Computed values

PBE run on CoSe (Fm-3m), at a pressure of 3 GPa finished: density of states within about 0.2 eV of the Fermi energy = 1.262 states/eV per atom, mean Fermi velocity ⟨v_F⟩ = 4.041 10⁵ m/s, enthalpy relative to the P63/mmc phase = 245.7 meV per atom
PBE run on MnP-type FeP (Pnma), -1% biaxial strain in the (001) plane (remark: doubtful) finished: density of states within about 0.2 eV of the Fermi energy = 0.221 states/eV per atom, strain energy per atom = 2.905 meV per atom
LDA (VWN) run on Ti2SSe3 (P3m1), cell parameters taken from Mo2SSe3 finished: density of states within about 0.2 eV of the Fermi energy = 0.420 states/eV per atom
vdW-DF2 run on CaCu5-type Co5La (P6/mmm), -2% equibiaxial strain in (0001) finished: density of states within about 0.2 eV of the Fermi energy = 1.563 states/eV per atom, DOS spin polarization near E_F = -81.05 %, maximum local spin moment = 1.426 μ_B [experimental value: unstrained Co5La (P6/mmm): ordered moment = 1.6 μB (for Co, 293 K, time-of-flight neutron powder diffraction)]
PBEsol run on Al2Ta (P6222), at a pressure of 12 GPa finished: density of states within about 0.2 eV of the Fermi energy = 0.670 states/eV per atom
LDA run on AlPbGeH (P3m1), +3% [0001] uniaxial strain finished: density of states within about 0.2 eV of the Fermi energy = 0.138 states/eV per atom, strain energy per atom = 2.157 meV per atom, uniaxial tensile stress (negative in compression) = 1.200 GPa
PBE run on Ta2HfC2Si (P3m1), applied [0001]–[1-100] shear of +3% finished: density of states within about 0.2 eV of the Fermi energy = 0.414 states/eV per atom, strain energy per atom = 2.520 meV per atom, tangential stress = 2.594 GPa
LDA (VWN) run on ReMoS4, free-standing 2D crystal, biaxial strain ε_∥ = -1.5% finished: density of states within about 0.2 eV of the Fermi energy = 0.503 states/eV per atom
WC+SOC run on NaIn3 (Pm-3m), on the lattice of NaPb3 (remark: doubtful: the k-mesh, or the interpolation on it, may be too coarse) finished: density of states within about 0.2 eV of the Fermi energy = 0.537 states/eV per atom
PBEsol run on Cu2ZnSnO4 (P-3m1), +2.25% biaxial strain in the (0001) plane (remark: doubtful) finished: density of states within about 0.2 eV of the Fermi energy = 0.463 states/eV per atom
r2SCAN run on TaSiC2 (P63mc), -2.25% [1-100] uniaxial strain finished: density of states within about 0.2 eV of the Fermi energy = 0.347 states/eV per atom
PBE run on CuSbTe2 (R-3m) finished: density of states within about 0.2 eV of the Fermi energy = 0.339 states/eV per atom
PBEsol run on FePdB (Ima2) finished: density of states within about 0.2 eV of the Fermi energy = 0.674 states/eV per atom, DOS spin polarization near E_F = -43.02 %, maximum local spin moment = 2.282 μ_B
PBEsol run on RuCoSi4 (P4/mmm), at 16 GPa finished: density of states within about 0.2 eV of the Fermi energy = 0.363 states/eV per atom
PBEsol run on Cu6PbGa (Pmm2) finished: density of states within about 0.2 eV of the Fermi energy = 0.292 states/eV per atom
RPBE run on B2 MnNi finished: density of states within about 0.2 eV of the Fermi energy = 0.743 states/eV per atom, mean Fermi velocity ⟨v_F⟩ = 3.714 10⁵ m/s, DOS spin polarization near E_F = -51.97 %, maximum local spin moment = 3.525 μ_B